When Au4Mn (space group C2/m) is calculated with r²SCAN (remark: not the ground state), the DOS near E_F (about ±0.4 eV) is 0.324 states/eV per atom and the highest spin magnetic moment among all atomic sites is 4.112 Bohr magnetons. When Au4Mn (I4/m) is measured, the ordered moment is 4.15 μB (for Mn, ordered alloy).
We ran EAM (force field) on Pt3Al (space group I4/mcm) (remark: doubtful) and found that its V/N is 15.0 Å3/atom.
When K5AgO2Se (space group P4/mmm) (+2% uniaxial strain along [001]) is calculated with r²SCAN (remark: doubtful), the m_h* (harmonic average over directions) is 2.390 m_0.
We ran PET-MAD-S 1.6 (machine-learned potential) on BIr6Y2 (space group Fm-3m) (+2% equibiaxial strain in (001)) and found that its V/N is 15.8 Å3/atom.
We ran rVV10 on NbHfSTe3 (space group P3m1) and found that its V/N is 27.3 Å3/atom.
When Cu3SbTe4 (space group Fmm2) (I-4-ordered) is calculated with r²SCAN, the DOS near E_F (about ±0.4 eV) is 0.357 states/eV per atom.
We ran optB88-vdW on Br2I2Li2Zn (space group P1) (uniaxial ε_[010] = +2%, ε_⊥ = 0) and found that its calculated band-gap energy is 3.31 eV.
When CdPb4STe6Zn2 (space group Cm) is calculated with PBEsol, the calculated band-gap energy is 0.37 eV.
When LaPd3Ge (space group Imma) is calculated with PBEsol, the lowest Γ-point phonon frequency excluding acoustic modes (imaginary reported as negative) is 46.48 cm^-1.
We ran PET-MAD-S 1.6 (machine-learned potential) on CuGaHg2S4 (space group I-42m) and found that its shear modulus (VRH average) is 20.75 GPa, its Hill Young's modulus E_H is 56.31 GPa, its C11 is 80.51 GPa, its C12 is 54.46 GPa, its C13 is 58.61 GPa and its C33 is 86.68 GPa.
When Rb2CdPbTe4 (space group P42/mcm) is calculated with sX-LDA (remark: doubtful: it includes the strain energy of another functional's geometry), the energy relative to the I-42m ordering is 52.35 meV atom⁻¹.
We ran PBEsol on Ir3Mn4Ni (space group I4/mmm) and found that its shear modulus (VRH average) is 71.94 GPa, its Hill Young's modulus E_H is 193.9 GPa, its C11 is 378.1 GPa, its C12 is 75.06 GPa, its C13 is 192.6 GPa and its C33 is 239.1 GPa.
We ran r²SCAN on CuLaLiPd (space group R3m) and found that its E_f is -0.40 eV/atom.
We ran HSE06 on SiGe4 (space group R-3m) (at 4.5 GPa) and found that its (V − V_0)/V_0 is -5.062 %.
We ran PBEsol on LaO6OsRa2 (space group Fm-3m) (+1% equibiaxial strain in (001)) and found that its DOS near E_F (about ±0.2 eV) is 0.246 states/eV per atom, its spin polarization ratio near the Fermi energy is 51.44 %, its highest spin magnetic moment among all atomic sites is 1.891 Bohr magnetons, its strain energy per atom is 2.555 meV atom⁻¹ and its mean in-plane stress (negative in compression) is 2.820 GPa.
We ran r²SCAN on AlNNb2 (space group P63/mmc) (+2.4% equibiaxial strain in (10-10), other strain components zero) and found that its average nearest-neighbour interatomic distance is 2.386 Å, its minimum first-shell coordination distance d_min of N is 2.212 Å and its maximum first-shell bond length around nitrogen is 2.225 Å.
When hcp Ta (space group P63/mmc) is calculated with r²SCAN (remark: doubtful), the average v_F is 4.632 10⁵ m/s.
When MgO5V2 (space group Cmcm) (shear strain of +3.38% between the [001] and [100] directions) is calculated with PBEsol+U, the magnetic moment per atom is 0.25 Bohr magnetons per atom.
We ran WC on InAl3PAs3 (space group P3m1) and found that its calculated E_g^dir is 1.058 eV.
When Ti5Rh3 (space group P4/mmm) is calculated with SCAN, the DOS near E_F (about ±0.2 eV) is 0.681 states/eV per atom.
When pilsenite (Bi4Te3) (space group R-3m) is calculated with r²SCAN, the V/N is 36.0 Å3/atom. Experimentally, it has a volume of 34.22 Å³/atom (diffraction).
When Ni7Zn3 (space group C2/m) (spins ferromagnetic) is calculated with PBEsol, the E_f is -0.15 eV/atom.
When Br4I2K2Te (space group C2/m) (-3% equibiaxial strain in (010)) is calculated with HSE06, the calculated band-gap energy is 2.41 eV.
When Ag2BiSnTe4 (space group Imma) (Imma site ordering, fraction of unlike pairs = 46%) is calculated with WC (remark: doubtful: it includes the strain energy of another functional's geometry), the E_f is -0.13 eV/atom.
When Au2Ca3Hg2Sb4 (space group P-3m1) is calculated with r²SCAN, the ρ_calc is 7.770 g/cm³, the average nearest-neighbour interatomic distance is 2.914 Å, the lattice parameter along the a axis is 4.678 Å, the c is 15.81 Å and the Hg-site bond length averaged over the 4 nearest neighbours is 2.902 Å.
We ran MS0 on Sn2Ta2SSe7 (space group P3m1) (-1.6% biaxial strain in the (0001) plane) and found that its DOS near E_F (about ±0.4 eV) is 0.299 states/eV per atom.
When CHF3 (space group P63) (pressurized to 3 GPa) is calculated with DD-r2SCANH, the calculated band-gap energy is 16.21 eV.
We ran HSE06 on Cu6Si (space group R-3m) and found that its V/N is 12.0 Å3/atom.
We ran rMS-RPBEl on Cu2CdSnS2Se2 (space group Pc) (remark: doubtful: it includes the strain energy of another functional's geometry) and found that its energy relative to the Fmm2 ordering is -1.834 meV atom⁻¹.
We ran vdW-DF-cx on CdLu6SiZn4 (space group Cmmm) (at the lattice parameters of Sc6Zn4CdSi) and found that its calculated band-gap energy is 0.00 eV.
We ran LDA on Cu3AgPb2Te6 (space group P1) (+1.5% uniaxial strain along [001]) and found that its calculated band-gap energy is 0.00 eV.
When AgCu4NiSn2 (space group Pm) is calculated with LDA, the DOS near E_F (about ±0.2 eV) is 0.385 states/eV per atom.